According to MACE-MPA-0 (machine-learned potential), CsRbPdHgI6 (space group P4/nmm) has a volume of 45.6 Å³ per atom.

At the PBEsol level, ScGe₂TaO₆ (space group Fm3̄m, No. 225) shows a volume of 12.7 Å³ per atom.

According to PBE, Co (space group Fm-3m) has a volume of 10.9 Å³ per atom. Experiment gives it a volume of 11.17 Å³/atom (diffraction).

According to PBEsol, Li7Sn2 (space group Cmmm) (+1% uniaxial strain along [010]) has a volume of 17.3 Å³ per atom. Experiment gives unstrained Li7Sn2 (Cmmm) a volume of 17.84 Å³/atom (diffraction).

At the PBE level, ordered Sn₀.₅Ge₀.₅Se (space group P4/mmm, No. 123) shows a volume of 25.4 Å³ per atom.

At the PBE level, magnetite (Fe₃O₄) (space group Fd3̄m, No. 227) (+1.2% [111] uniaxial strain) (remark: not the ground state) shows a volume of 11.1 Å³ per atom. In the lab, unstrained Fe3O4 (Fd-3m) shows a volume of 10.53 Å³/atom (8 K, diffraction).

At the MACE-MPA-0+D3(BJ) (machine-learned potential) level, Ga₄Al₂P₅As (space group Pmm2, No. 25) (at p = 3 GPa) shows a volume of 20.0 Å³ per atom.

At the MACE-MPA-0 (machine-learned potential) level, RbLiTi₄O₈ (space group F4̄3m, No. 216) shows a volume of 12.5 Å³ per atom.

At the MACE-MPA-0+D3(BJ) (machine-learned potential) level, ordered Mg₀.₄Zn₀.₆O (space group Imm2, No. 44) (under biaxial strain of -1% in the (010) plane) shows a volume of 11.9 Å³ per atom.

At the MS2 level, SnGe₂SiO₈ (space group C2/m, No. 12) (under biaxial strain of +0.5% in the (001) plane) shows a volume of 9.7 Å³ per atom.

According to GFN1-xTB (tight binding), Co₃RuSi₈ (space group Pmmm, No. 47) has a volume of 14.4 Å³ per atom.

At the LDA level, Sr2ZnN2 (space group I4/mmm) (+1% biaxial strain in the (100) plane) shows a volume of 18.2 Å³ per atom. As measured, unstrained Sr2ZnN2 (I4/mmm) has a volume of 19.24 Å³/atom (diffraction).

At the PBEsol+D3 level, NaLiMg₂F₆ (space group Amm2, No. 38) shows a volume of 10.4 Å³ per atom.

At the PBEsol level, NaZnP (space group P4/nmm, No. 129) (+3% [001] uniaxial strain) shows a volume of 18.7 Å³ per atom.

According to PBE, In (space group Pm3̄m, No. 221) has a volume of 29.2 Å³ per atom. Measurements on In (I4/mmm) find a volume of 25.49 Å³/atom (diffraction).

At the PBE level, alpha-Ti (space group P63/mmc) shows a volume of 17.4 Å³ per atom. When it is measured, the volume is 17.64 Å³/atom (diffraction).

According to Buckingham (force field), TiO₂ (space group P3₁21, No. 152) (+0.5% [0001] uniaxial strain) has a volume of 21.4 Å³ per atom. When unstrained TiO2 (P42/mnm) is measured, the volume is 10.39 Å³/atom (300 K, diffraction).

At the r2SCAN level, InPb₄Te₅ (space group I4/mmm, No. 139) (-1% [100] uniaxial strain) shows a volume of 34.0 Å³ per atom.

According to GFN1-xTB (tight binding), GeSi2N4 (space group Cc) (-1% biaxial strain in the (001) plane) has a volume of 10.7 Å³ per atom.

At the MACE-MPA-0+D3(BJ) (machine-learned potential) level, layered hexagonal AlN (at p = 10 GPa) shows a volume of 9.3 Å³ per atom. When AlN (P63mc) at ambient pressure is measured, the volume is 10.43 Å³/atom (diffraction).

At the vdW-DF-cx level, PbZnSSe (space group R3m, No. 160) shows a volume of 28.6 Å³ per atom.

At the SevenNet-0 (machine-learned potential) level, rutile FeF₂ (+1% [001] uniaxial strain) shows a volume of 12.8 Å³ per atom. When unstrained FeF2 (P42/mnm) is measured, the volume is 12.17 Å³/atom (diffraction).

According to rev-vdW-DF2, Ta₂O₅ (space group Cmmm, No. 65) (under biaxial strain of -0.5% in the (001) plane) has a volume of 13.6 Å³ per atom. When unstrained Ta2O5 (Pmmm) is measured, the volume is 12.73 Å³/atom (diffraction).

At the PBE level, Pd₂FeNiO₄ (space group C2/m, No. 12) shows a volume of 10.8 Å³ per atom.

According to SevenNet-l3i5+D3(BJ) (machine-learned potential), SrZrO3 (space group Pnma) (+2.25% biaxial strain in the (001) plane) has a volume of 14.4 Å³ per atom. Experimentally, unstrained SrZrO3 (Pnma) has a volume of 13.79 Å³/atom (diffraction).

At the PBEsol level, InGaNSb (space group P3m1, No. 156) shows a volume of 21.4 Å³ per atom.

According to GFN1-xTB (tight binding), ZnGa₆SiN₈ (space group Pm, No. 6) (at p = 9 GPa) has a volume of 11.8 Å³ per atom.

At the r2SCAN level, Hf₂NbTi₂C₅ (space group R3m, No. 160) (under biaxial strain of -0.75% in the (0001) plane) shows a volume of 11.2 Å³ per atom.

According to SevenNet-0 (machine-learned potential), zinc-blende WN (at p = 8 GPa) has a volume of 12.4 Å³ per atom. When WN (P-6m2) at ambient pressure is measured, the volume is 10.23 Å³/atom (diffraction).

According to rigid-ion Morse (force field), cubic perovskite BaZrO₃ (+2.4% [111] uniaxial strain) has a volume of 14.9 Å³ per atom. In the lab, unstrained BaZrO3 (Pm-3m) shows a volume of 14.73 Å³/atom (diffraction).

According to MACE-MPA-0 (machine-learned potential), chalcopyrite MgSiP₂ (+1.6% [001] uniaxial strain) has a volume of 21.3 Å³ per atom. Experiment gives unstrained MgSiP2 (I-42d) a volume of 20.65 Å³/atom (diffraction).

According to PBEsol, Hf3SnO8 (space group P-4m2) (at 6 GPa) has a volume of 10.7 Å³ per atom.